Calculated properties

DFT (r2SCAN) run on cubic PbSrTi2O6 (Fm-3m, No. 225), +2% [001] uniaxial strain, lateral dimensions fixed finished: mean NN distance = 2.134 Å, d_min(Sr–first shell) = 2.777 Å, maximum distance from Sr to its first-shell neighbors = 2.805 Å
PET-OMat-S (machine-learned potential) run on cubic VCoSi (F-43m, No. 216) finished: volume per atom = 13.3 Å^3/atom; vs experiment: VCoSi (Pnma): volume = 12.23 Å³/atom (293 K, diffraction)
WC run on δ-hafnium mononitride finished: average DOS within approximately ±0.2 eV of the Fermi level = 0.295 states/eV per atom, ⟨vF⟩ = 11.19 10⁵ m/s
WC run on MgZnSe2 (R-3m) (remark: doubtful: the gap is so narrow that the bands may be inverted) finished: hole effective mass (harmonic mean over directions) = 0.563 mₑ
PBE+D3(BJ) run on rhombohedral MoAsF (R3m, No. 160), uniaxial [1-100] strain of +2.25% finished: strain-induced change in total energy = 4.155 meV atom⁻¹, longitudinal stress in uniaxial tension (+) or compression (−) = 3.835 GPa
DFT (r2SCAN) run on NiCd4 (I4/mmm) finished: volume per atom = 21.9 Å^3/atom
DFT (PBEsol) run on rhombohedral SnGeSTe (R3m, No. 160), -3.6% (0001) biaxial strain, out-of-plane dimension fixed finished: wavenumber of the lowest-lying optical phonon at the Brillouin zone centre (negative if imaginary) = 83.77 cm-1
PET-OMAD-S (machine-learned potential) run on cubic ordered Na0.75Li0.25Br (P-43m, No. 215) (remark: without LO-TO splitting) finished: ω_max(Γ) = 282 cm-1